HSE06 gives tetragonal LiAlO2 (I41/amd) an energy of formation of -2.8 eV per atom. Measurements on LiAlO2 (P41212) find a formation enthalpy of -1190 kJ/mol (298 K, Kubaschewski's thermochemical tables).

r²SCAN gives Pb_Ag in cubic Y2PdAg (Fm-3m) (12.5% Pb-doped) a lattice constant a of 7.149 Å, a mean distance from the doped site to its 8 nearest neighbours of 3.173 Å and a change in volume per atom of 1.401 %.

r²SCAN predicts that a neutral P vacancy (site 4 of 5) in In3Al3P5As (P1) (24-atom cell) has a mean outward shift of the defect site's first shell of neighbours of -0.099 Å and a largest shift of a host atom of 0.548 Å.

MS1 predicts that a (010)-oriented surface of orthorhombic Cd2STe (Pmc21) (d_slab = 7.5 Å) has an ionization potential of 5.2 eV.

MS-B86bl gives a (10-11)-oriented surface of trigonal Y3Co2 (P-3m1) (d_slab = 9.8 Å) a density of states within about 0.2 eV of the Fermi level of 0.740 states/eV per atom.

PET-OMat-S (machine-learned potential) gives Sr3Cu2Ge3 (Cmcm) a shear modulus (Hill average) of 28.15 GPa, a Young's modulus (Hill average) of 69.46 GPa, a Poisson's ratio (Hill average) of 0.234, a longitudinal speed of sound in a polycrystal of 4.013 km/s, a transverse speed of sound in a polycrystal of 2.365 km/s and an elastic Debye temperature of 266.6 K.

HSE06 predicts that Sr2Ag2NiO2Se2 (I4/mmm) has a largest spin moment on one atom of 1.727 μB.

PBEsol gives the (111) surface of RhNi3 (Pm-3m) (4.1 Å film) a mean distance to the nearest neighbour of 2.454 Å, a distance between the film's outermost nuclei of 2.032 Å and a shortest distance between two atoms of 2.445 Å.

GAM predicts that tetragonal Zr2PdNiCu2Ga2 (P-4m2) has a density of states within about 0.4 eV of the Fermi level of 0.402 states/eV per atom.

HSE06 predicts that a (010)-oriented surface of monoclinic IrPtGe2 (P21/m) (d_slab = 5.5 Å) (remark: doubtful) has a density of states within about 0.2 eV of the Fermi level of 0.378 states/eV per atom.

PBEsol gives a neutral Sn vacancy in AgGa6Sn (P4/mmm) (32-atom cell) a density of states within about 0.4 eV of the Fermi level of 0.423 states/eV per atom.

PBEsol predicts that Si_C (next to 2 Ta and 4 Ti) in monoclinic Ti5Ta3C4 (Cm) (on 1 of 8 sublattice sites) has a substitution energy of 3.3 eV.

HSE06 gives a (10-10)-oriented surface of hexagonal SnGe (P63mc) (slab thickness 15.0 Å, H-passivated) an ionization potential of 4.6 eV.

r2SCAN+rVV10 gives a (101)-oriented surface of tetragonal TiBi2 (I4/mcm) (d_slab = 11.2 Å) (remark: doubtful: it includes the strain energy of another functional's geometry) a surface energy of 0.9 J/m².

r²SCAN gives P_N (next to 4 Hf, 1 V and 1 W) in tetragonal HfV2WN2 (P4mm) (25% P-doped) a lattice constant a of 3.266 Å, a lattice constant c of 7.271 Å, a mean distance from the doped site to its 6 nearest neighbours of 2.311 Å and a change in volume per atom of 10.50 %.

PET-OMat-S (machine-learned potential) gives tetragonal Ag2CuSnS4 (I-4) a bulk modulus of 59 GPa.